Calculated properties

Q: What does DFT-PBEsol give for copper zinc tin sulphide (Cu₂ZnSnS₄) (I4̄2m) (remark: doubtful: differences from other cells or methods may come from unequal k-meshes, smearings or other settings)?
A: The mean lattice thermal conductivity at 300 K is 13.27 W/(m K), the lattice thermal conductivity across the c axis at 300 K is 13.75 W/(m K), the lattice thermal conductivity along the c axis at 300 K is 12.30 W/(m K) and the mean lattice thermal conductivity at 300 K with a single isotope of each element is 13.56 W/(m K).
Experiment gives it a thermal conductivity of 3 W/(m K) (300 K, measured total conductivity of a poor electrical conductor).

Q: What does PET-MAD-S 1.6 (machine-learned potential) give for Ba1 Ga2 In2 (I4/mmm) (remark: without LO-TO splitting)?
A: The highest zone-center phonon is 205 cm⁻¹.

Q: What does DFT (LDA) give for columbium carbide (NbC) (P6̄m2)?
A: The lowest optical phonon at the zone centre (negative if imaginary) is 514.6 cm⁻¹.

Task: estimate the DFT-r2SCAN result for Ag5 F8 In1 (I4̄).
Answer: electron effective mass 0.42 electron masses

Q: What does DFT-HSE06 give for BiMoN3 (Cmcm)?
A: The calculated band gap is 0.98 eV.

Task: estimate the MACE-MPA-0 (machine-learned potential) result for Hf2 N3 Nb2 (I4/mmm).
Answer: formation energy -1.34 eV per atom

Q: What does DFT-PBEsol give for zinc blende ZnO (-1.6% (110) biaxial strain)?
A: The volume is 11.6 Å³ per atom.
As measured, unstrained ZnO (P63mc) has a volume of 11.90 Å³/atom (293 K, diffraction).

Task: estimate the EAM (force field) result for ZrAg5 (P4/mmm) (remark: without LO-TO splitting).
Answer: highest zone-center phonon 191 cm⁻¹

Task: estimate the DFT-r2SCAN result for Ga2 Mn1 (P6/mmm).
Answer: density 6.798 g/cm³, mean distance to the nearest neighbour 2.606 Å, lattice constant a 4.270 Å and mean distance from the Ga site to its 3 nearest neighbours 2.465 Å

Task: estimate the DFT-PBEsol result for Hf1 Nb1 Si1 (Ima2).
Answer: lowest optical phonon at the zone centre (negative if imaginary) 121.4 cm⁻¹, electron-phonon coupling constant λ 0.372 and electrons' mean free path at 300 K 5.343 nm

Q: What does DFT-HSE06 give for tetragonal germanium monoarsenide?
A: The volume is 20.2 Å³ per atom.

Task: estimate the mBJ result for Cd1 Mg2 Se4 Zn1 (R3m).
Answer: electron effective mass 0.22 electron masses